Calculated properties

According to r²SCAN+D4, Sc₂Te₂ICl (space group P2₁/m) has a mean atomic volume of 32.1 Å³/atom. According to DFT-r2SCAN, Na₂Hg₃SnBi₄ intermetallic (space group Cm) has a mean atomic volume of 32.1 Å³/atom. At the DFT-r2SCAN level, RbGa₃Ge₃Te₂ (space group Amm2) shows a mean atomic volume of 28.1 Å³/atom. At the DFT-r2SCAN level, nickel phosphide (NiP₈) (space group P1) shows a mean atomic volume of 18.1 Å³/atom. At the DFT-r2SCAN level, CaLaNiH5 (space group I4mm) shows a mean atomic volume of 11.0 Å³/atom. At the DFT-r2SCAN level, sodium metaantimonate (NaSbO₃) (space group R-3c) shows a mean atomic volume of 11.4 Å³/atom. Experimentally, NaSbO3 (R-3) has a volume of 12.92 Å³/atom (diffraction). According to rev-vdW-DF2, lithium aluminum tetrabromide (LiAlBr₄) (space group Cmcm) has a mean atomic volume of 27.6 Å³/atom. According to DFT-PBE, Nb4PN2Cl2 (space group R3m) has a mean atomic volume of 16.5 Å³/atom. According to r²SCAN+rVV10, rubidium lithium iridium hydride (Rb₂LiIrH₆) (space group Fm-3m) has a mean atomic volume of 13.3 Å³/atom. At the r²SCAN+rVV10 level, strontium beryllium nitride (SrBe₂N₂) (space group I4/mcm) shows a mean atomic volume of 11.7 Å³/atom. Experimentally, it has a volume of 11.93 Å³/atom (diffraction). At the r²SCAN+rVV10 level, alpha-Hg3S2Cl2 (space group I213) shows a mean atomic volume of 25.5 Å³/atom. In the lab, it shows a volume of 25.52 Å³/atom (diffraction). According to DFT-PBEsol, ThAu₂Zn₂ intermetallic (space group I4/mmm) has a mean atomic volume of 19.8 Å³/atom. At the r²SCAN+rVV10 level, cesium rubidium chloride (CsRbCl₂) (space group Fm-3m) shows a mean atomic volume of 31.9 Å³/atom. According to r²SCAN+rVV10, Cd₃O₂Cl₂ (space group P2₁/c) has a mean atomic volume of 18.2 Å³/atom. At the DFT-r2SCAN level, Ca(ClO2)2 (space group C2) shows a mean atomic volume of 17.1 Å³/atom. In the lab, Ca(ClO2)2 (Ccce) shows a volume of 14.84 Å³/atom (293 K, diffraction). At the DFT-r2SCAN level, cesium gold carbide (Cs₇AuC₅₈) (space group P2/m) shows a mean atomic volume of 14.4 Å³/atom. According to r²SCAN+rVV10, calcium silver cadmium chloride (CaAg₂CdCl₆) (space group R-3) has a mean atomic volume of 24.5 Å³/atom. At the r²SCAN+rVV10 level, ScGeS3 (space group P-31m) shows a mean atomic volume of 22.0 Å³/atom. According to DFT-PBEsol, BaMg₂In₂ intermetallic (space group I4/mmm) has a mean atomic volume of 28.9 Å³/atom. According to DFT-r2SCAN, FeOs₃ intermetallic (space group P6₃/mmc) has a mean atomic volume of 13.3 Å³/atom. According to DFT-r2SCAN, Sc3Ir3SnP2 (space group P-6m2) has a mean atomic volume of 16.6 Å³/atom. At the DFT-r2SCAN level, molybdenum cobalt boride (MoCoB₄) (space group Pmma) shows a mean atomic volume of 8.6 Å³/atom. According to DFT-PBE, lithium copper hafnium selenide (LiCuHfSe₃) (space group Cmc2₁) has a mean atomic volume of 21.6 Å³/atom. At the r²SCAN+rVV10 level, K₂Be₂TeS₄ (space group Cccm) shows a mean atomic volume of 23.1 Å³/atom.